Within MACE-MPA-0 (machine-learned potential), SnAuAg<sub>2</sub> (space group Pm) (remark: without LO-TO splitting) is found to have a highest-frequency Γ mode without LO–TO splitting of 128 cm⁻¹. CuCo (space group P-6m2) was studied in SevenNet-l3i5 (machine-learned potential) (remark: without LO-TO splitting), where its highest-frequency Γ mode without LO–TO splitting equals 294 cm⁻¹. Within SevenNet-l3i5 (machine-learned potential), ReWSr<sub>2</sub>O<sub>6</sub> (space group Fm-3m) (remark: without LO-TO splitting) is found to have a highest-frequency Γ mode without LO–TO splitting of 578 cm⁻¹. Within GFN1-xTB (tight binding), InGaAl2P4 (space group P-4m2) (remark: without LO-TO splitting) is found to have a highest-frequency Γ mode without LO–TO splitting of 399 cm⁻¹. zincblende gallium arsenide (space group F-43m) (under uniaxial strain of +1.6% in the [110] direction, other dimensions fixed) was studied in bond-order (force field) (remark: without LO-TO splitting), where its highest-frequency Γ mode without LO–TO splitting equals 300 cm⁻¹. Measurements on unstrained GaAs (F-43m) find a highest zone-centre phonon of 269.1 cm⁻¹ (polycrystal, 295 K, micro-Raman). zirconium titanate (ZrTiO<sub>4</sub>) (space group P-4m2) was studied in PET-OMat-S (machine-learned potential) (remark: without LO-TO splitting), where its highest-frequency Γ mode without LO–TO splitting equals 652 cm⁻¹. As measured, ZrTiO4 (zirconium titanate, Zr/Ti disordered, Pbcn) has a highest zone-centre phonon of 790 cm⁻¹ (powder, Raman spectroscopy). Within PBEsol, hcp hafnium (remark: without LO-TO splitting) is found to have a highest-frequency Γ mode without LO–TO splitting of 105 cm⁻¹. Within vdW-DF-cx, AuCu3-type In<sub>3</sub>Y (remark: without LO-TO splitting) is found to have a highest-frequency Γ mode without LO–TO splitting of 168 cm⁻¹. Within PBEsol, ZnCuS<sub>2</sub> (space group P-4m2) (remark: without LO-TO splitting) is found to have a highest-frequency Γ mode without LO–TO splitting of 322 cm⁻¹. AgLi<sub>2</sub>Cl<sub>3</sub> (space group Immm) (+2.4% isotropic strain within the (100) plane) was studied in PBEsol (remark: without LO-TO splitting), where its highest-frequency Γ mode without LO–TO splitting equals 276 cm⁻¹. Within SevenNet-0+D3(BJ) (machine-learned potential), Ti<sub>2</sub>BiLiO<sub>6</sub> (space group P4/mmm) (remark: without LO-TO splitting) is found to have a highest-frequency Γ mode without LO–TO splitting of 779 cm⁻¹. Within PET-OMat-S (machine-learned potential), Au<sub>2</sub>Ag<sub>3</sub>Zr<sub>3</sub> (space group Pmm2) (remark: without LO-TO splitting) is found to have a highest-frequency Γ mode without LO–TO splitting of 205 cm⁻¹. Within PBEsol, TiZrHf<sub>2</sub>O<sub>8</sub> (space group P-42m) (-0.75% isotropic strain within the (001) plane) (remark: without LO-TO splitting) is found to have a highest-frequency Γ mode without LO–TO splitting of 735 cm⁻¹. 2H-tungsten diselenide (+2% isotropic strain within the (0001) plane) was studied in PBE+D3(BJ) (remark: without LO-TO splitting), where its highest-frequency Γ mode without LO–TO splitting equals 301 cm⁻¹. When unstrained WSe2 (P63/mmc) is measured, the highest zone-centre phonon is 310 cm⁻¹ (resonant Raman scattering). aluminum hydride (AlH<sub>3</sub>) (space group R-3c) (-2.4% isotropic strain within the (0001) plane) was studied in MACE-MPA-0 (machine-learned potential) (remark: without LO-TO splitting), where its highest-frequency Γ mode without LO–TO splitting equals 1952 cm⁻¹. Within PBEsol, MoZrN<sub>2</sub> (space group P-6m2) (biaxially strained by +1% in the (0001) plane, cell otherwise fixed) (remark: without LO-TO splitting) is found to have a highest-frequency Γ mode without LO–TO splitting of 586 cm⁻¹. Within SevenNet-l3i5 (machine-learned potential), FeMgO<sub>2</sub> (space group P4/mmm) (remark: without LO-TO splitting) is found to have a highest-frequency Γ mode without LO–TO splitting of 535 cm⁻¹. Within MACE-MPA-0 (machine-learned potential), Nb<sub>2</sub>LiNaO<sub>6</sub> (space group Cmmm) (remark: without LO-TO splitting) is found to have a highest-frequency Γ mode without LO–TO splitting of 855 cm⁻¹. Within PET-OMat-S (machine-learned potential), Sn<sub>2</sub>Cu<sub>2</sub>AuAg<sub>3</sub> (space group Amm2) (remark: without LO-TO splitting) is found to have a highest-frequency Γ mode without LO–TO splitting of 165 cm⁻¹. CuGa<sub>2</sub> (space group P4/mmm) was studied in PET-OMat-S (machine-learned potential) (remark: without LO-TO splitting), where its highest-frequency Γ mode without LO–TO splitting equals 223 cm⁻¹. Within PBE, Ge5Si (space group P3m1) (+2.25% biaxial strain in the (11-20) plane, other dimensions held) (remark: without LO-TO splitting) is found to have a highest-frequency Γ mode without LO–TO splitting of 361 cm⁻¹. defect chalcopyrite zinc indium selenide was studied in PET-OMAD-S (machine-learned potential) (remark: without LO-TO splitting), where its highest-frequency Γ mode without LO–TO splitting equals 213 cm⁻¹. Within PET-OMat-S (machine-learned potential), FeMn (space group P4/mmm) (-3% isotropic strain within the (100) plane) (remark: without LO-TO splitting) is found to have a highest-frequency Γ mode without LO–TO splitting of 267 cm⁻¹. 2H-SiC (space group P63mc) (+0.75% biaxial strain in the (0001) plane) was studied in r2SCAN (remark: without LO-TO splitting), where its highest-frequency Γ mode without LO–TO splitting equals 840 cm⁻¹. Experimentally, unstrained SiC (3C (zinc blende), F-43m) has a highest zone-centre phonon of 797.5 cm⁻¹ (292 K, FTIR reflectance). Sr<sub>3</sub>SiSe (space group P3m1) (at p = 1 GPa) was studied in PET-OMat-S (machine-learned potential) (remark: without LO-TO splitting), where its highest-frequency Γ mode without LO–TO splitting equals 273 cm⁻¹. Within GFN1-xTB (tight binding), rocksalt titanium nitride (space group Fm-3m) (-0.75% isotropic strain within the (001) plane) (remark: without LO-TO splitting) is found to have a highest-frequency Γ mode without LO–TO splitting of 302 cm⁻¹. ZnCd<sub>2</sub>MgSe<sub>4</sub> (space group Amm2) was studied in PBEsol (remark: without LO-TO splitting), where its highest-frequency Γ mode without LO–TO splitting equals 294 cm⁻¹. SnSrS<sub>2</sub> (space group Pmm2) was studied in MACE-MPA-0 (machine-learned potential) (remark: without LO-TO splitting), where its highest-frequency Γ mode without LO–TO splitting equals 203 cm⁻¹. Within SevenNet-0 (machine-learned potential), magnesium silicon nitride (MgSiN<sub>2</sub>) (space group R3m) (+1.5% isotropic strain within the (0001) plane) (remark: without LO-TO splitting) is found to have a highest-frequency Γ mode without LO–TO splitting of 1054 cm⁻¹. In experiments on unstrained MgSiN2 (wurtzite-derived orthorhombic, Pna21), the highest zone-centre phonon is 1026 cm⁻¹ (powder, Raman). Within SevenNet-0 (machine-learned potential), yttrium tantalate (YTaO<sub>4</sub>) (space group Cmmm) (remark: without LO-TO splitting) is found to have a highest-frequency Γ mode without LO–TO splitting of 771 cm⁻¹. In experiments on YTaO4 (M fergusonite (monoclinic)), the highest zone-centre phonon is 825 cm⁻¹ (Raman-active modes only, Raman spectroscopy). HPTe3 (space group R-3) was studied in PET-OMat-S (machine-learned potential) (remark: without LO-TO splitting), where its highest-frequency Γ mode without LO–TO splitting equals 669 cm⁻¹. Within rev-vdW-DF2, niobium disulfide (NbS<sub>2</sub>) (space group P-3m1) (remark: without LO-TO splitting) is found to have a highest-frequency Γ mode without LO–TO splitting of 394 cm⁻¹. Experimentally, NbS2 (3-layer polytype, R3m) has a highest zone-centre phonon of 450 cm⁻¹ (Raman spectroscopy).